Calculated properties

Q: What does r²SCAN give for Hf(Y) (next to 5 P and 1 Se) in Y4P3Se (I4/mmm) (1-in-16 replacement)?
A: The substitution energy E_sub is 1.60 eV.

Q: What does r²SCAN give for Ti3IrCo2 (P4/mmm) (remark: doubtful: it includes the strain energy of another functional's geometry)?
A: The formation energy is -0.60 eV atom⁻¹.

Q: What does r²SCAN+SOC give for Mn(Cu) (site 2 of 2) in Y2Cu2Te (P-6m2) (doped with 25% manganese) (remark: doubtful)?
A: The total spin magnetic moment of the cell is 3.89 Bohr magnetons.

Q: What does HSE06 give for Si(As) (site 3 of 6) in GaBAs2 (P3m1) (1-in-24 replacement)?
A: The calculated energy of the lowest unoccupied state relative to the highest occupied state is 0.000 eV.

Task: estimate the HSE12 result for the (100) BeZn2Te3 surface (Imm2) (d_slab = 8.4 Å).
Answer: calculated E_gap 3.09 eV

Task: estimate the PBEsol result for the (110) VNiGa surface (I4mm) (d_slab = 15.1 Å).
Answer: surface formation energy 2.05 J/m^2

Task: estimate the LDA result for Sr3NiIrO6 (R-3c) (remark: doubtful: the moment doesn't fit the electron count, so bands are partly filled on this k-mesh).
Answer: max. atomic spin moment m_s 1.470 Bohr magnetons
When Sr3NiIrO6 (R-3c) is measured, the ordered moment is 1.5 μB (rhombohedral chain structure (K4CdCl6-type), for Ni, 2 K, neutron powder diffraction).

Q: What does MACE-MPA-0 (machine-learned potential) give for the (110) ordered Ba2.5Ca0.5Mg2 surface (P4/mmm) (d_slab = 12.2 Å)?
A: The surface formation energy is 0.33 J/m^2.

Task: estimate the r²SCAN result for a neutral S interstitial in CsVS2O8 (P-3) (36-atom cell).
Answer: total spin magnetic moment of the cell 6 Bohr magnetons and max. atomic spin moment m_s 1.659 Bohr magnetons

Task: estimate the HISS result for the (111) surface of VW (Fd-3m) (14.1 Å film) (remark: doubtful: it includes the strain energy of another functional's geometry).
Answer: surface formation energy 3.42 J/m^2

Q: What does HSEsol give for a neutral Al-on-Ga antisite (4-fold site) in Ca2InGa3Al4 (P-4m2) (40-atom cell)?
A: The near-Fermi-level density of states (DOS, window half-width ≈ 0.4 eV) is 0.234 states/eV per atom.

Q: What does PBEsol give for the (101) surface of Tl2MnCl2Br4 (I4/mmm) (22.8 Å film)?
A: The conduction band minimum below the vacuum level is 5.73 eV.

Task: estimate the HSE06+D3(BJ) result for ordered Al0.5Ga0.5Se (Cm).
Answer: harmonic average of the effective mass of holes over crystal directions 0.348 m_0, Hill-averaged shear modulus G_H 22.17 GPa, VRH Young's modulus 55.29 GPa, highest Γ-point phonon frequency of the simulation cell 414.5 cm⁻¹, ΔE_mix vs. R-3m GaSe and R-3m AlSe -15.89 meV per atom and ν_H 0.247

Task: estimate the BEEF-vdW result for the (001) surface of V6W5Mo (Immm) (6.4 Å film).
Answer: E_vac − E_F 5.00 eV

Task: estimate the r²SCAN result for a neutral Se vacancy in LaYSeS (R3m) (28-atom cell, from the pure elements).
Answer: E_f 4.67 eV

Task: estimate the r²SCAN result for the (010) ordered Ge0.5Si0.5O2 surface (Cmmm) (d_slab = 9.2 Å).
Answer: surface formation energy 1.36 J/m^2

Task: estimate the PBEsol result for Al(Si)^0 in La3AuAl3Si2 (P31m) (27-atom host supercell).
Answer: near-Fermi-level density of states (DOS, window half-width ≈ 0.4 eV) 0.487 states/eV per atom

Task: estimate the r²SCAN+SOC result for the (100) Sc4AsTe3 surface (I4/mmm) (d_slab = 14.2 Å) (remark: doubtful: it includes the strain energy of another functional's geometry).
Answer: surface formation energy 0.41 J/m^2

Task: estimate the rev-vdW-DF2 result for V(In)^0 (site 4 of 4) in ordered InSe0.75S0.25 (P3m1) (32-atom host supercell).
Answer: calculated energy of the lowest unoccupied state relative to the highest occupied state 0.000 eV

Q: What does HSE12s give for the (010) RaAg2SnS4 surface (I222) (d_slab = 10.8 Å)?
A: The conduction band minimum below the vacuum level is 3.83 eV.

Task: estimate the MS1 result for the (10-10) Na3Sr3Sb2Bi surface (P-62m) (d_slab = 7.1 Å).
Answer: calculated E_gap 0.45 eV

Q: What does PET-OMat-S (machine-learned potential) give for Sb(Bi) in Zr6FeBi2 (P31m) (1-in-6 replacement)?
A: The substitution energy E_sub is -0.95 eV.

Task: estimate the HSE06+D3(BJ) result for ZrTe5 (Cmcm).
Answer: calculated energy of the lowest unoccupied state relative to the highest occupied state 0.186 eV

Task: estimate the MEAM (force field) result for the (0001) Fe3Pt surface (P6_3/mmc) (d_slab = 10.6 Å).
Answer: surface formation energy 2.32 J/m^2

Q: What does HSE06 give for the (101) surface of IrPtSn4 (P4/mmm) (11.1 Å film)?
A: The calculated E_gap is 0.00 eV.

Task: estimate the rev-vdW-DF2 result for PdNi2Ge4 (R-3m).
Answer: near-Fermi-level density of states (DOS, window half-width ≈ 0.4 eV) 0.361 states/eV per atom

Task: estimate the PET-OMat-S (machine-learned potential) result for Cu3In (I4/mmm).
Answer: V/N 14.3 Å³/atom

Task: estimate the LDA result for Na(Ti) in ordered Zr0.5Ti0.5Se2 (P2/m) (doped with 12.5% sodium).
Answer: near-Fermi-level density of states (DOS, window half-width ≈ 0.4 eV) 0.277 states/eV per atom

Task: estimate the LDA result for Te substituting for B in Ga3BAs4 (P1) (1 in 4) (remark: doubtful: it includes the strain energy of another functional's geometry).
Answer: substitution energy E_sub 0.87 eV

Task: estimate the r²SCAN+SOC result for In(i)^0 in Ir4InSe8 (I-4m2) (26-atom cell, μ_i = μ_i(pure element)) (remark: doubtful: it includes the strain energy of another functional's geometry).
Answer: E_f -0.43 eV

Q: What does PBEsol give for vanadium substituting for Mo (next to 6 Ge and 4 Si) in WMo2Ge3Si3 (Cm) (1-in-6 replacement)?
A: The near-Fermi-level density of states (DOS, window half-width ≈ 0.4 eV) is 0.239 states/eV per atom.

Task: estimate the r²SCAN+SOC result for the (110) ZrAuGa surface (F-43m) (d_slab = 13.2 Å).
Answer: E_vac − E_F 3.98 eV